DFT results

D019 Ti3In [P63/mmc], ε_biax = +1% in the (0001) plane by PBEsol => average DOS within approximately ±0.2 eV of the Fermi level 0.993 states/eV per atom, energy relative to the unstrained structure 1.441 meV/atom, average in-plane stress (tensile positive) 2.228 GPa
1T-PdSe2 [P-3m1], +2% uniaxial strain along [1-100] by r²SCAN-L => average DOS within approximately ±0.2 eV of the Fermi level 0.403 states/eV per atom, mean carrier speed at the Fermi energy 4.705 10⁵ m/s, energy relative to the unstrained structure 2.195 meV/atom, axial stress under uniaxial loading (tensile positive) 1.738 GPa
CaMn2Sb2 [P-3m1], +2% biaxial strain in the (0001) plane by r2SCAN (remark: not the ground state) => average DOS within approximately ±0.2 eV of the Fermi level 0.552 states/eV per atom, spin polarization P close to the Fermi level -11.44 %, highest spin magnetic moment among all atomic sites 4.036 μB [experiment: unstrained CaMn2Sb2 (trigonal CaAl2Si2-type, P-3m1): ordered moment 2.8 μB (for Mn, neutron diffraction)]
BaMgCu [P4/nmm], +2% biaxial strain in the (001) plane by r2SCAN => average DOS within approximately ±0.2 eV of the Fermi level 0.759 states/eV per atom, average in-plane stress (tensile positive) 0.399 GPa
TiVCu [Cmmm] by HSE06 => average DOS within approximately ±0.2 eV of the Fermi level 0.629 states/eV per atom
Y4Al5Zn [Amm2], uniaxial ε_[100] = +1%, ε⊥ = 0 by HSE06 => average DOS within approximately ±0.2 eV of the Fermi level 0.612 states/eV per atom, energy relative to the unstrained structure 1.059 meV/atom, axial stress under uniaxial loading (tensile positive) 1.535 GPa
PtPd2Zn6 [C2/m] by LDA => average DOS within approximately ±0.2 eV of the Fermi level 0.254 states/eV per atom
AgCuIn [I4/mmm] by MS-PBEl => average DOS within approximately ±0.2 eV of the Fermi level 0.399 states/eV per atom
hexagonal TiB2, +3.38% shear, axes [1-100] and [11-20] by HSE06 => average DOS within approximately ±0.2 eV of the Fermi level 0.097 states/eV per atom, energy relative to the unstrained structure 9.604 meV/atom, shearing stress (τ) 10.90 GPa
In [Im-3m] by r2SCAN => average DOS within approximately ±0.2 eV of the Fermi level 0.437 states/eV per atom, mean carrier speed at the Fermi energy 15.88 10⁵ m/s, C11 37.56 GPa, C12 42.54 GPa, C44 6.81 GPa
ordered HfGe0.75Sn0.25 [Cmm2] by TASK => average DOS within approximately ±0.2 eV of the Fermi level 0.474 states/eV per atom
MgCoIrSn [F-43m] by LDA => average DOS within approximately ±0.2 eV of the Fermi level 0.564 states/eV per atom, mean carrier speed at the Fermi energy 3.220 10⁵ m/s, spin polarization P close to the Fermi level 12.56 %, highest spin magnetic moment among all atomic sites 0.128 μB